Calculated properties

Crystal	Symmetry	Case	Method	Remark	Result	observed
(100) tetragonal BaBiO2Br surface	I4mm	film 6.1 angstroms in thickness	PBEsol	-	mean distance to the nearest neighbour 2.423 Å; distance between the film's outermost nuclei 4.837 Å; shortest distance between two atoms 2.103 Å	-
Ga3Al4P7	R3m	Cd substituting for Ga (site 3 of 3), 1 in 9	SevenNet-l3i5 (machine-learned potential)	-	substitution energy 1.00 eV	-
(100) tetragonal RuPdNiSi6 surface	I4mm	film 7.8 angstroms in thickness	PBE	-	mean distance to the nearest neighbour 2.370 Å; distance between the film's outermost nuclei 6.975 Å; shortest distance between two atoms 2.224 Å	-
2H-PbI2	-	2D sheet, 1-layer	PBE+D3(BJ)	-	electron affinity 3.74 eV	-
triclinic SnGeP4O14	P1	Si_P (site 3 of 4), dopant: Si, 25%	revPBE	-	net spin moment of the cell 1 μB; largest spin moment on one atom 0.286 μB	-
InSe	R3m	sheet, 1 layer	optB88-vdW	-	calculated band gap 1.41 eV	InSe (R3m): band gap 1.47 eV (nanostructure, 5 layers, 300 K, Photoluminescence)
TiSiO4	Pmn21	As substituting for O (next to 1 Si and 2 Ti), 6.25% As	PBE	doubtful: the moment doesn't fit the electron count, so bands are partly filled on this k-mesh	net spin moment of the cell 0.599 μB; largest spin moment on one atom 0.208 μB	-
cubic ordered CuI0.25Cl0.75	P-43m	-	GFN1-xTB (tight binding)	-	volume 22.9 Å³/atom	-
orthorhombic TiNiSi	Pnma	-	PW91	doubtful: it includes the strain energy of another functional's geometry	formation energy -0.84 eV/atom	-
Mg2Si	Fm-3m	(110) surface, 6.7 Å film	r²SCAN+D3(BJ)	-	ionization energy 4.13 eV	-
hexagonal ordered W0.5Mo0.5Te2	P-6m2	-	r²SCAN+rVV10	-	calculated widest gap near the Fermi level 0.835 eV; calculated gap between filled and empty levels 0.835 eV	-
MnAu2Al	Fm-3m	(110) surface, 4.5 Å film	PW91	-	density of states within about 0.2 eV of the Fermi level 0.468 states/eV per atom; spin polarisation near the Fermi level -9.88 %; largest spin moment on one atom 4.464 μB	-
orthorhombic BaPbSn2O6	Amm2	Va_Sn (q = 0), 30-atom cell, μi = μi(pure element)	PET-OMat-S (machine-learned potential)	-	formation energy 6.75 eV	-
triclinic CdHg5Te6	P1	Bi_Hg (site 2 of 5), 1/10 substitution	PET-OMat-S (machine-learned potential)	-	substitution energy 0.35 eV	-
(11-20) trigonal ordered Mg0.5Zn0.5O surface	P3m1	film 4.9 angstroms in thickness	rigid-ion Morse (force field)	-	surface energy 1.27 J/m2	-
(100) tetragonal LaPd2Sb2 surface	P4/nmm	film 9.4 angstroms in thickness	PBE	-	mean distance to the nearest neighbour 2.751 Å; distance between the film's outermost nuclei 7.699 Å; shortest distance between two atoms 2.607 Å	-